- GaSbBN3 (P3m1), on the lattice of GaAlBN3: LDA computed bandgap 0.00 eV
- Al6P2As3Sb (Cm): PBEsol avg. NN distance at the Al site (4 neighbors) 2.464 angstrom
- EuSnNP (P3m1): PBE volumetric mass density 5.630 g/cm3, average distance from each atom to its closest neighbor 2.396 angstrom, lattice parameter a 3.915 angstrom, c lattice constant 7.015 angstrom, mean first-shell distance ⟨R⟩ for the P site 2.486 angstrom
- VTe2 (vanadium ditelluride), nanosheet: r2SCAN largest local spin magnetic moment μ_spin 1.627 Bohr magnetons
- CrK4NaO4 (Pmmn, orthorhombic): PBE+U heat of formation -1.57 eV per atom
- Co3IrSi4 (Pm, monoclinic): PBE heat of formation -0.57 eV per atom
- CoGePtSi (Pm, monoclinic): PET-OMat-S (machine-learned potential) heat of formation -0.49 eV per atom
- BaCaZr2O6 (Cmcm): MACE-MPA-0 (machine-learned potential) softest optical mode frequency at q = 0 (negative if unstable) 55.94 cm⁻¹
- 1T-titanium diselenide (P-3m1, trigonal), at 1 GPa: vdW-DF-C09 density of states N(E) averaged over approximately E_F ± 0.2 eV 0.287 states/eV per atom, average Fermi velocity 4.174 10⁵ m/s
- CuInSe2 (copper indium diselenide) (Pmn2_1, orthorhombic), +1% biaxial strain in the (010) plane: SevenNet-l3i5 (machine-learned potential) total energy per atom referenced to zero strain 1.276 meV/atom, average in-plane normal stress (+ tensile, − compressive) 0.804 GPa
- SrCaSi (Pnma): TPSS computed min. direct gap 0.488 eV
- Au (gold): CHGNet 0.3.0 (machine-learned potential) G_H 7.72 GPa, Young's modulus (Voigt–Reuss–Hill average) 22.62 GPa, second-order elastic constant C11 115.3 GPa, second-order elastic constant C12 103.4 GPa, second-order elastic constant C44 9.18 GPa, polycrystalline Poisson's ratio ν (Hill average) 0.465 [lab value: shear modulus 28.5 GPa (polycrystal, hard-drawn), Young's modulus 78 GPa (fcc), C11 187 GPa (single crystal, 298 K), C12 164.5 GPa (single crystal), C44 42 GPa (cubic, single crystal, 296.5 K), Poisson's ratio 0.42 (fcc, as drawn)]
- C7Hf2Ta3V2 (R3m, rhombohedral), +2.4% biaxial strain in the (0001) plane: MACE-MPA-0 (machine-learned potential) mean atomic volume 11.3 Å³ per atom
- MnP2GeS6, sheet: PBE largest local spin magnetic moment μ_spin 4.196 Bohr magnetons
- Ge3PbSn4 (Pm, monoclinic), +0.75% shear strain between [010] and [001]: GFN1-xTB (tight binding) total energy per atom referenced to zero strain 0.080 meV/atom, shear stress 0.109 GPa
- MgGe2ZnO4 (P3m1): PBEsol computed min. direct gap 1.010 eV
- In2O3 (indium oxide) (Pbcn, orthorhombic): PBEsol electron band mass 0.14 m₀ [lab value: In2O3 (Ia-3): electron mass 0.3 m_e (density-of-states)]
- Au4CdCs2S4 (Ibam, orthorhombic): PBE volumetric mass density 6.704 g/cm3, average distance from each atom to its closest neighbor 2.596 angstrom, lattice parameter a 7.157 angstrom, b-axis length 11.55 angstrom, c lattice constant 15.51 angstrom, avg. NN distance at the Cs site (8 neighbors) 3.687 angstrom
- AgMo3 (Pm-3m, cubic): PET-OMAD-S (machine-learned potential) G_H 80.23 GPa, Young's modulus (Voigt–Reuss–Hill average) 215.7 GPa, second-order elastic constant C11 283.0 GPa, second-order elastic constant C12 205.1 GPa, second-order elastic constant C44 129.6 GPa, polycrystalline Poisson's ratio ν (Hill average) 0.344
- GaP2Rb3 (C2/c, monoclinic), on the lattice of K3GaP2: PBE computed bandgap 1.18 eV
- CdN2Si (R3m, rhombohedral): HSE06 computed min. direct gap 0.563 eV
- monoclinic hafnium oxide (P2_1/c, monoclinic), +3% biaxial strain in the (001) plane: r2SCAN computed min. direct gap 4.508 eV [lab value: unstrained HfO2 (monoclinic, P21/c): smallest direct gap 5.61 eV (powder, 300 K, diffuse reflectance)]
- CuLi2MoNaSe4 (P-42m, tetragonal): rVV10 (remark: not the ground state; doubtful: it includes the strain energy of another functional's geometry) heat of formation -0.61 eV per atom
- Bi2CaMg2 (P-3m1, trigonal), -3% uniaxial strain along [11-20]: PBEsol mean lateral strain ε_lat 0.844 %
- YInAlN3 (C2/m): PBEsol (remark: without LO-TO splitting) highest optical phonon frequency at Γ 627 cm⁻¹
- CN3Ti2Zr2 (R3m, rhombohedral): PET-OMAD-S (machine-learned potential) G_H 148.7 GPa, Young's modulus (Voigt–Reuss–Hill average) 369.2 GPa, second-order elastic constant C11 426.1 GPa, second-order elastic constant C12 130.5 GPa, second-order elastic constant C13 159.3 GPa, second-order elastic constant C33 394.3 GPa
- MoNbS3Se (P3m1, trigonal), at 3 GPa: r2SCAN computed bandgap 0.00 eV
- HgI4Zn (P-4m2, tetragonal), -1.6% uniaxial strain along [100]: r²SCAN+rVV10 total energy per atom referenced to zero strain 1.062 meV/atom, σ (uniaxial, tension positive) -0.569 GPa
- AlB2 (aluminum diboride) (P6/mmm, hexagonal), on the lattice of MgB2: r2SCAN DOS at the Fermi level 0.131 states/eV per atom
- AlB2-type chromium diboride, at 8 GPa: PBEsol density of states N(E) averaged over approximately E_F ± 0.2 eV 0.765 states/eV per atom, average Fermi velocity 2.815 10⁵ m/s, spin polarisation near the Fermi level 50.97 %, largest local spin magnetic moment μ_spin 0.771 Bohr magnetons [lab value: CrB2 (P6/mmm): ordered moment 0.5 μB (for Cr, in a cycloidal order, by neutron scattering, on a very thin sample)]
- Ni2O5Y2 (Pbam, orthorhombic): PBE+U lattice parameter a 6.135 angstrom, b-axis length 8.878 angstrom, c lattice constant 3.809 angstrom
- PbPd3Se4 (Pmmm, orthorhombic), on the lattice of PbPd3S4: PBE density of states N(E) averaged over approximately E_F ± 0.2 eV 0.323 states/eV per atom